Computed values

crystal  symmetry  system  theory  remark  result  lab value
Ti2NO  R-3m  -  DFT-LDA  -  DOS near EF (about ±0.2 eV) 0.404 states/eV per atom; ⟨vF⟩ 5.365 10⁵ m/s  -
GaAlO3  R32  F substituting for O (site 2 of 2), 8.33% F  mBJ  -  calculated widest gap in the density of states around EF 5.058 eV; calculated occupied-unoccupied gap 0.000 eV  GaAlO3 (alloy, R-3c): band gap = 6.45 eV (film, XPS energy-loss onset)
MoTiPdSe6  Cm  freestanding sheet, layer count 2  PBE+D3(BJ)  -  DOS near EF (about ±0.2 eV) 0.217 states/eV per atom  -
PdTe2 (palladium ditelluride)  -  (10-10) slab, thickness of about 11 Å, with substitution of the outermost Te by P  DFT (PBE)  -  work function φ 5.14 eV  -
AlGa2As3  Imm2  (010)-oriented surface, 18.1 Å thick film  DFT (PBEsol)  -  IP 5.10 eV  -
magnesium scandium sulfide thiospinel  -  Va_S^{0} center, 28-atom cell, μi = μi(pure element)  r2SCAN meta-GGA  -  defect formation enthalpy ΔHf 4.72 eV  -
ZrNbCN  R3m  -  MACE-MPA-0 (machine-learned potential)  -  average volume per atom 11.8 Å^3/atom  -
ZrHf3CN3  R3m  -  PET-OMAD-S (machine-learned potential)  -  Hill shear modulus 156.2 GPa; polycrystalline Young's modulus (Hill) 387.8 GPa; elastic constant C11 447.4 GPa; elastic constant C12 134.4 GPa; elastic constant C13 169.1 GPa; elastic constant C33 406.6 GPa  -
MoWSi4  Cmme  Ge_Si center (next to 1 Mo, 5 Si and 4 W), 12.5% Ge doping  DFT (PBEsol)  -  cell length a 4.543 Å; cell length b 7.866 Å; lattice parameter c 9.088 Å; avg. dopant–NN distance (10 neighbors) 2.636 Å; change in average atomic volume 1.455 %  -
PbSrCs2F6  Fm-3m  -  r2SCAN+rVV10  doubtful: it includes the strain energy of another functional's geometry  ΔEf -3.23 eV atom⁻¹  -
cubic aluminium nitride  F-43m  (110)-oriented surface, 20.1 Å thick film  GLLB-SC  -  calculated energy gap 5.63 eV  bulk AlN (zinc blende, F-43m): band gap = 5.34 eV (indirect)
Cd3Zn2S3Se2  R3m  (11-20) surface, 8.1 Å film  DFT-LDA  doubtful: it includes the strain energy of another functional's geometry  surface energy σ 0.56 J m-2  -
CsCl-type GaIr  Pm-3m  -  DFT (PBE)  -  calculated occupied-unoccupied gap 0.000 eV  -
RhAl3  P4/mmm  (110) surface, 8.1 Å film  DFT-LDA  doubtful: it includes the strain energy of another functional's geometry  surface energy σ 1.70 J m-2  -
Sn2GeSiO8  C2  neutral Si-on-Sn antisite, 24-atom cell  DFT (PBEsol)  -  average nearest-neighbor outward relaxation at the defect site -0.320 Å; largest displacement magnitude among host-lattice atoms 0.376 Å  -
alpha-ThSi2-type lanthanum disilicide  -  In_Si center, site fraction 1/20  DFT (PBEsol)  -  DOS near EF (about ±0.4 eV) 0.502 states/eV per atom  -